Computed values

compound & symmetry & case & method & remark & result & experiment \\
\hline
MoTeSe & P3m1 & - & DFT (LDA) & doubtful: it includes the strain energy of another functional's geometry & formation energy -0.27 eV per atom & - \\
MgZn$_2$O$_3$ & P6$_3$mc & - & rSCAN & doubtful: it includes the strain energy of another functional's geometry & energy relative to the P3m1 order with 17% unlike pairs -1.690 meV/atom & - \\
GaSe & P6$_3$/mmc & +2% biaxial strain in the (11-20) plane & WC+SOC & - & density of states within about 0.2 eV of the Fermi level 0.311 states/eV per atom & - \\
AgCuCoO2 & Pnma & - & PBE+U & - & volume 12.9 Å³ per atom & - \\
Ca3Ti2SnO9 & P4/mmm & - & MACE-MPA-0 (machine-learned potential) & - & formation energy -2.89 eV per atom & - \\
VReSe$_4$ & P$\bar{6}$m2 & at 3 GPa & DFT (LDA) & - & net magnetic moment 0.00 μB per atom & - \\
InScN$_2$ & P3m1 & - & SevenNet-l3i5 (machine-learned potential) & - & lowest optical phonon at the zone centre (negative if imaginary) 50.54 cm⁻¹ & - \\
β′-AuZn & - & -1.2% biaxial strain in the (001) plane & SevenNet-0 (machine-learned potential) & without LO-TO splitting & highest zone-center phonon frequency 110 cm⁻¹ & - \\
CsCl-type ZnY & - & - & MACE-MPA-0 (machine-learned potential) & - & volume 22.9 Å³ per atom & volume 22.90 Å³/atom (diffraction) \\
2H-CuAlO$_2$ & - & - & CHGNet 0.3.0 (machine-learned potential) & without LO-TO splitting & highest zone-center phonon frequency 702 cm⁻¹ & CuAlO2 (delafossite, R-3m): highest zone-centre phonon 767 cm⁻¹ (powder, Raman spectroscopy) \\
Pt$_2$Si & P6$_3$/mmc & - & DFT (PBEsol) & - & lattice constant a 4.083 Å; lattice constant c 6.070 Å; density 15.85 g/cm³; mean distance to the nearest neighbour 2.506 Å; shortest distance from Pt to its first shell of neighbours 2.357 Å; longest distance from Pt to its first shell of neighbours 3.035 Å & Pt2Si (α, ZrH2 type, I4/mmm): density 15.196 g/cm³ (at 34 at.% Si, X-ray density) \\
VWGe2Si2 & P4/mmm & -2% biaxial strain in the (001) plane & DFT (r2SCAN) & - & density of states within about 0.2 eV of the Fermi level 0.310 states/eV per atom; energy relative to the unstrained cell 15.10 meV/atom; mean in-plane stress, positive in tension -8.829 GPa & - \\
KScO$_2$ & I4$_1$/amd & - & DFT (PBEsol) & - & density 3.495 g/cm³; mean distance to the nearest neighbour 2.121 Å; lattice constant a 4.782 Å; lattice constant c 9.645 Å; mean distance from the K site to its 4 nearest neighbours 2.423 Å & KScO2 (α-NaFeO2 type, R-3m): density 3.46 g/cm³ (powder) \\
Ge$_7$Si & P3m1 & -1.5% uniaxial strain along [11-20] & Tersoff (force field) & - & energy relative to the unstrained cell 2.262 meV/atom; uniaxial stress, positive in tension -2.155 GPa & - \\
α-BeBr$_2$ & - & -3.6% uniaxial strain along [001] & PBE+D3(BJ) & - & lowest optical phonon at the zone centre (negative if imaginary) 48.67 cm⁻¹; mean electronic relative permittivity 3.156; long-wavelength refractive index (mean over directions) 1.776 & - \\
PbSi & I$\bar{4}$m2 & - & DFT (PBE) & - & volume 24.7 Å³ per atom & - \\
HfZrSSe3 & P3m1 & - & PET-OMAD-S+D3(BJ) (machine-learned potential) & - & volume 22.0 Å³ per atom & - \\
HfTi$_2$CN$_2$ & P$\bar{3}$m1 & - & DFT (r2SCAN) & - & density of states within about 0.2 eV of the Fermi level 0.318 states/eV per atom & - \\
Ni2InBi & P4mm & at 8 GPa & DFT (PBEsol) & - & change in volume -6.346 % & - \\
Ni2AsBr & P-4m2 & uniaxial [100] strain of +1.2% & DFT (PBEsol) & - & lattice constant c 6.662 Å; density 6.296 g/cm³; mean distance to the nearest neighbour 2.300 Å; shortest distance from Ni to its first shell of neighbours 2.260 Å; longest distance from Ni to its first shell of neighbours 2.417 Å; mean transverse strain -0.274 % & - \\
ZrGeO$_4$ & I$\bar{4}$m2 & +1.5% biaxial strain in the (110) plane & PBEsol+D3(BJ)-ATM & - & calculated smallest direct gap 3.263 eV & - \\
SnPbSi$_6$ & R3m & - & PET-OMAD-S (machine-learned potential) & - & volume 23.6 Å³ per atom & - \\
cubic LaAlO$_3$ & Pm$\bar{3}$m & - & SevenNet-l3i5 (machine-learned potential) & - & shear modulus (Hill average) 113.3 GPa; Young's modulus (Hill average) 285.1 GPa; elastic constant C11 306.2 GPa; elastic constant C12 141.5 GPa; elastic constant C44 140.4 GPa; Poisson's ratio (Hill average) 0.258 & - \\
Zr4Fe6AlSb & P-3m1 & spins alternating (0001) planes & WC & doubtful: it includes the strain energy of another functional's geometry & energy relative to the ferromagnetic start 11.13 meV per Fe atom & - \\
Cu$_2$WS$_4$ & - & 2D slab & PET-OMat-S (machine-learned potential) & - & lowest optical phonon at the zone centre (negative if imaginary) 89.70 cm⁻¹ & - \\
LiLu$_4$InS$_8$ & F$\bar{4}$3m & - & PET-OMat-S (machine-learned potential) & - & lowest optical phonon at the zone centre (negative if imaginary) 47.95 cm⁻¹ & - \\
In$_5$GaAl$_2$N$_8$ & Cm & -3.6% biaxial strain in the (001) plane, other dimensions held & DFT (PBEsol) & - & mean electron effective mass 0.12 electron masses & - \\
Li2PdI6 & No. 139 & - & BLYP & doubtful: the gap is so narrow that the bands may be crossed or inverted & calculated smallest direct gap 0.433 eV & - \\
Ba$_3$Al$_2$TiO$_8$ & Cm & - & MACE-MPA-0 (machine-learned potential) & - & bulk modulus 52 GPa & - \\
MgNbMo2 & P2/m & - & PET-MAD-S 1.6 (machine-learned potential) & - & shear modulus (Hill average) 68.89 GPa; Young's modulus (Hill average) 181.6 GPa; Poisson's ratio (Hill average) 0.318; longitudinal speed of sound in a polycrystal 5.809 km/s; transverse speed of sound in a polycrystal 2.999 km/s; elastic Debye temperature 390.7 K & - \\
Ba$_4$Mg$_2$P$_3$Cl$_3$ & C2/m & - & SevenNet-l3i5 (machine-learned potential) & - & formation energy -1.39 eV per atom & - \\
PbSrZr$_2$O$_6$ & P4mm & - & DFT (PBE) & - & formation energy -2.88 eV per atom & - \\